Compound	Symmetry	Case	experiment	Theory	Remark	Result
1T-PtSe2	-	+2.25% equibiaxial strain in (0001)	unstrained PtSe2 (P-3m1): volume 20.18 Å³/atom (diffraction)	rev-vdW-DF2	-	volume 20.8 Å³ per atom
InScS2	P-3m1	-	-	PET-MAD-S 1.6 (machine-learned potential)	-	lowest optical phonon at the zone centre (negative if imaginary) -28.75 cm⁻¹
Ti8GaC4	I4/m	-	-	DFT-r2SCAN	-	energy of formation -0.80 eV per atom
cubic VBaO3	-	-	-	DFT-HSE06	-	net moment 0.20 μB per atom
Zn4Sr2GeSi3	P-4m2	+1% equibiaxial strain in (001)	-	PET-MAD-S 1.6 (machine-learned potential)	-	energy relative to the unstrained cell 1.413 meV/atom; mean in-plane stress, positive in tension 1.160 GPa
Sn2GePb	P-6m2	+1.6% equibiaxial strain in (10-10)	-	TPSS	-	density of states within about 0.2 eV of the Fermi level 0.183 states/eV per atom
Ga2InTeSe2	P3m1	ε_biax = +2% in the (0001) plane, all other strains zero	-	HSE06+D3	-	mean distance to the nearest neighbour 2.586 Å; shortest distance from Se to its first shell of neighbours 2.545 Å; longest distance from Se to its first shell of neighbours 2.640 Å
CaBi2ZrO6	R3	-	-	DFT (LDA)	-	mean electron mass 1.00 electron masses
CsHgInF6	P312	-	-	PET-MAD-S 1.6 (machine-learned potential)	-	lowest optical phonon at the zone centre (negative if imaginary) 46.48 cm⁻¹
CsSrCaO6Br	R3	on the lattice of CsSrCaO6I	-	DFT-HSE06	-	calculated band gap 3.21 eV
FeWV6	Amm2	-	-	DFT-r2SCAN	-	lattice constant a 4.216 Å; lattice constant b 5.969 Å; lattice constant c 8.315 Å; density 8.653 g/cm³; mean distance to the nearest neighbour 2.540 Å; shortest distance from V to its first shell of neighbours 2.526 Å
LaAg2BiO2Se2	P4mm	-	-	DFT-PBEsol	-	mean electron mass 0.17 electron masses
AuRhO2	R-3m	-	-	SCAN0	-	calculated band gap 2.59 eV
Pb2CaS3	P-3m1	-	-	HISS	-	elastic Debye temperature 275.6 K
B20 CrGe	P213	-	-	PBEsol+DMFT	-	largest lasting moment of a d shell in the paramagnet 0.905 μB; largest instantaneous moment of a d shell 2.191 μB; mass enhancement of the quasiparticles 1.962
PbMg4	P-3m1	-	-	r²SCAN-L	-	density of states within about 0.2 eV of the Fermi level 0.379 states/eV per atom
Au4Pd3Mn	Immm	-	-	MACE-MPA-0 (machine-learned potential)	-	bulk modulus 139 GPa
GaAl2Se3	C2/m	-	-	PET-OMAD-S+D3(BJ) (machine-learned potential)	-	lowest optical phonon at the zone centre (negative if imaginary) 52.93 cm⁻¹
Co2Y2Mg3	Cmmm	shear strain of +3.6% between the [100] and [010] directions	-	DFT-PBEsol	-	density of states within about 0.2 eV of the Fermi level 0.737 states/eV per atom; energy relative to the unstrained cell 2.901 meV/atom; shear stress 1.219 GPa
B6NP4As	P3m1	pressure: 5 GPa	-	DFT-HSE06	-	lattice constant a 3.100 Å; lattice constant c 15.39 Å; density 3.600 g/cm³; mean distance to the nearest neighbour 1.858 Å; shortest distance from N to its first shell of neighbours 1.589 Å; longest distance from N to its first shell of neighbours 1.589 Å
TiRu3Al5	Imm2	-	-	DFT-PBEsol	-	volume 16.6 Å³ per atom
CuCoTa2	I4/mmm	-	-	PET-OMat-S (machine-learned potential)	-	elastic constant C44 91.58 GPa; Poisson's ratio (Hill average) 0.356
Ti2PbSnO6	Amm2	-	-	DFT-PBEsol	without LO-TO splitting	top optical phonon 692 cm⁻¹
Pb2H7NS	Cc	-	-	DFT-HSE06	-	calculated smallest direct gap 2.404 eV; hole mass (harmonic mean over directions) 0.706 m_e
Te3As4	R-3m	-1.2% equibiaxial strain in (0001)	-	r²SCAN+D3(BJ)	-	energy relative to the unstrained cell 2.300 meV/atom; mean in-plane stress, positive in tension -1.160 GPa
BaAu2SiS3Se	C2	C2 order with 40% unlike pairs	-	DFT-HSE06	-	energy of formation -0.93 eV per atom
GaIn5As2Sb4	Pm	-	-	PET-OMAD-S (machine-learned potential)	-	energy of formation -0.01 eV per atom
AgCoW2	Pmm2	pressure: 4 GPa	-	PBEsol+DMFT	-	largest lasting moment of a d shell in the paramagnet 0.243 μB; largest instantaneous moment of a d shell 1.508 μB; mass enhancement of the quasiparticles 1.209
Al6Ru2Mo	Fmmm	-	-	SevenNet-l3i5 (machine-learned potential)	without LO-TO splitting	top optical phonon 367 cm⁻¹
Sc3CP	Cmcm	-	-	DFT-HSE06	without LO-TO splitting	top optical phonon 511 cm⁻¹
Mo2VPd2Se10	P-3m1	-	-	rVV10	-	density 6.414 g/cm³; mean distance to the nearest neighbour 2.569 Å; lattice constant a 3.570 Å; lattice constant c 29.21 Å; mean distance from the Pd site to its 6 nearest neighbours 2.535 Å
Ti2WHfSi4	Pmm2	-	-	DFT-HSE06	without LO-TO splitting	top optical phonon 439 cm⁻¹